Simulation summary

We ran DFT (PBEsol) on a (110)-oriented surface of antifluorite potassium oxide (9.0 Å film) and found that its ionization energy is 2.47 eV.
We ran PBE+D3 on a neutral Zn-on-Cd antisite in ZnCdC2O6 [R-3] (40-atom cell, from the pure elements) (remark: doubtful: it includes the strain energy of another functional's geometry) and found that its defect formation energy is 0.13 eV.
When substitutional P on the C site (P(C)) in TaNb2CN2 [C2] (under +2.4% of biaxial strain in the (100) plane (on the ordered crystal's own axes), 1 in 4) is calculated with DFT-LDA, the mean density of states in a window of roughly ±0.4 eV centred on EF is 0.371 states/eV per atom.
When a (100)-oriented surface of stishovite (silica) [P4_2/mnm] (14.7 Å film) is calculated with DFT-LDA, the ionization energy is 8.83 eV. Experiment gives SiO2 (amorphous) an ionisation energy of 9.4 eV.
When a neutral Se self-interstitial (Se(i)) in manganese selenide [C2/m] (under +2% of biaxial strain in the (11-20) plane, 36-atom cell, Se-rich) is calculated with PET-OMat-S (machine-learned potential), the defect formation energy is 1.86 eV.
We ran MEAM (force field) on Fe3Co2Ni [Cmmm] (remark: doubtful: it relaxed to a cell whose proportions differ from the given one's by over 8%) and found that its wavenumber of the lowest-lying optical phonon at the Brillouin zone centre (negative if imaginary) is 61.02 1/cm.
When substitutional Pb on the Sb site (Pb(Sb)) in La2Sb [I4/mmm] (1 in 10) is calculated with MACE-MPA-0 (machine-learned potential), the energy of substitution is 1.27 eV.
We ran MACE-MPA-0 (machine-learned potential) on a (100)-oriented surface of NaAlSi [P4/nmm] (4.1 Å film) and found that its specific surface energy is 0.66 J/m2.
We ran DFT (PBEsol) on lithium gallium selenide [Cm] and found that its computed bandgap energy is 0.00 eV. Experiment gives LiGaSe2 (Pna21) a band gap of 3.13 eV (295 K, optical transmittance).
We ran HSE06 hybrid DFT on a (010)-oriented surface of ordered Cd0.5Zn0.5O [Cm] (5.1 Å film) and found that its EA is 4.27 eV.
We ran HSE06@PBE on a (010)-oriented surface of ordered Al0.5Ga0.5As [Cm] (17.9 Å film) and found that its computed direct band gap is 2.090 eV.
We ran DFT (PBEsol) on Pb6SSe2Te3 [C2/m] (remark: doubtful) and found that its electron effective mass is 0.12 mₑ.